Q: What does DFT-HSE06 give for TaVO4 (P-4m2, No. 115)?
A: The largest on-site spin moment is 1.887 Bohr magnetons.

Task: estimate the DFT-r2SCAN result for TlFeTiO4 (Pnma).
Answer: largest on-site spin moment 4.090 Bohr magnetons

Task: estimate the optB88-vdW result for FeMnLi2O4 (P2, No. 3) (-0.75% uniaxial strain along [010]).
Answer: largest on-site spin moment 3.518 Bohr magnetons

Task: estimate the PBE+U result for Tl2Mn2O5 (Cmc21, No. 36).
Answer: largest on-site spin moment 4.620 Bohr magnetons

Task: estimate the DFT-PBE result for murashkoite (FeP) (-2% biaxial strain in the (010) plane).
Answer: largest on-site spin moment 0.622 Bohr magnetons and average in-plane stress (tensile positive) -8.450 GPa
In experiments on unstrained FeP (orthorhombic MnP-type, Pnma), the ordered moment is 0.4 μB (for Fe, neutron powder diffraction).

Q: What does PBE+U give for CrAgO2 (C2/m, No. 12)?
A: The largest on-site spin moment is 2.811 Bohr magnetons.

Task: estimate the vdW-DF result for CoLa2SiO6 (P4/mmm, No. 123) (remark: doubtful).
Answer: largest on-site spin moment 1.320 Bohr magnetons

Task: estimate the DFT-PBEsol result for a two-dimensional crystal of CrGeTe3 (+2.4% biaxial strain in its plane).
Answer: largest on-site spin moment 3.022 Bohr magnetons, E_strain 10.21 meV atom⁻¹ and average in-plane stress (tensile positive) 1.676 N/m

Task: estimate the DFT-r2SCAN result for MnMgK2F6 (P4/mmm, No. 123).
Answer: largest on-site spin moment 4.590 Bohr magnetons

Task: estimate the DFT (LDA) result for SnCoAg2 (Fm-3m, No. 225).
Answer: largest on-site spin moment 0.960 Bohr magnetons

Q: What does PBEsol+U give for Sr2Mn2O5 (Pbam) (+1.5% biaxial strain in the (010) plane) (remark: not the ground state)?
A: The largest on-site spin moment is 3.822 Bohr magnetons.
Experiment gives unstrained Sr2Mn2O5 (Pbam) an ordered moment of 3.44 μB (for Mn, 20 K, neutron powder diffraction).

Task: estimate the PBE+U result for In2NiCa2O6 (I4/mmm, No. 139).
Answer: largest on-site spin moment 1.580 Bohr magnetons

Task: estimate the DFT-PBE result for Zr3V9Ge10 (Cm).
Answer: largest on-site spin moment 0.700 Bohr magnetons

Task: estimate the DFT-r2SCAN result for MnSeO4 (Cmcm) (remark: not the ground state).
Answer: largest on-site spin moment 4.104 Bohr magnetons
As measured, it has an ordered moment of 4.76 μB (α, NiSO4 type, for Mn, 5 K, neutron diffraction).

Q: What does PBE+U give for V2Be2GeO7 (P-421m, No. 113)?
A: The largest on-site spin moment is 1.890 Bohr magnetons.

Task: estimate the DFT-r2SCAN result for HgFeAl4Se8 (F-43m) (+2.25% biaxial strain in the (001) plane).
Answer: largest on-site spin moment 3.435 Bohr magnetons

Q: What does DFT-r2SCAN give for Mn3AsF12 (Im-3m)?
A: The largest on-site spin moment is 4.370 Bohr magnetons.

Task: estimate the DFT-PBE result for CoY2Si2 (C2/m, No. 12).
Answer: largest on-site spin moment 0.010 Bohr magnetons

Q: What does DFT-PBE give for CdNiSr (Pnma, No. 62)?
A: The largest on-site spin moment is 0.000 Bohr magnetons.

Q: What does PW91 give for MoMnBa2O6 (Fm-3m, No. 225) (+4.5% biaxial strain in the (001) plane)?
A: The largest on-site spin moment is 3.716 Bohr magnetons.
Experiment gives unstrained MoMnBa2O6 (cubic rock-salt-ordered double perovskite, Fm-3m) an ordered moment of 4.04 μB (powder, for Mn, neutron diffraction).

Q: What does DFT-r2SCAN give for CdCl2-type NiCl2 (+2% biaxial strain in the (0001) plane)?
A: The largest on-site spin moment is 1.608 Bohr magnetons.
When unstrained NiCl2 (CdCl2 type, R-3m) is measured, the ordered moment is 2.11 μB (for Ni).

Q: What does rev-vdW-DF2 give for MnCl2 (R-3m, No. 166) (on the lattice of NiCl2)?
A: The largest on-site spin moment is 4.388 Bohr magnetons.

Task: estimate the PBE+U result for NaMnZn2F7 (Imma).
Answer: largest on-site spin moment 4.700 Bohr magnetons

Task: estimate the DFT-r2SCAN result for CrK3Ge2O7 (C2/c, No. 15).
Answer: largest on-site spin moment 2.830 Bohr magnetons

Q: What does PBEsol+U give for CrPbO2 (P4/mmm, No. 123)?
A: The largest on-site spin moment is 3.562 Bohr magnetons.

Task: estimate the DFT-HSE06 result for ZnMn3Te4 (P-43m, No. 215) (on the lattice of ZnCd3Te4).
Answer: largest on-site spin moment 4.546 Bohr magnetons

Task: estimate the DFT-r2SCAN result for CrMgK2F6 (I4/mmm, No. 139).
Answer: largest on-site spin moment 3.706 Bohr magnetons

Q: What does DFT-PBEsol give for a two-dimensional crystal of VBr3 (+0.5% biaxial strain in its plane)?
A: The largest on-site spin moment is 1.836 Bohr magnetons.

Q: What does DFT-HSE06 give for GdOBr (P4/nmm) (-1% biaxial strain in the (001) plane)?
A: The largest on-site spin moment is 6.848 Bohr magnetons.

Task: estimate the DFT (LDA) result for Zr2WTiO8 (Pm).
Answer: largest on-site spin moment 0.002 Bohr magnetons

Task: estimate the DFT-r2SCAN result for ordered Na0.5Li0.5NiO2 (Imma, No. 74).
Answer: largest on-site spin moment 1.550 Bohr magnetons

Task: estimate the PBE+U result for AlIn6Pt2Eu (I4/mmm, No. 139).
Answer: largest on-site spin moment 6.710 Bohr magnetons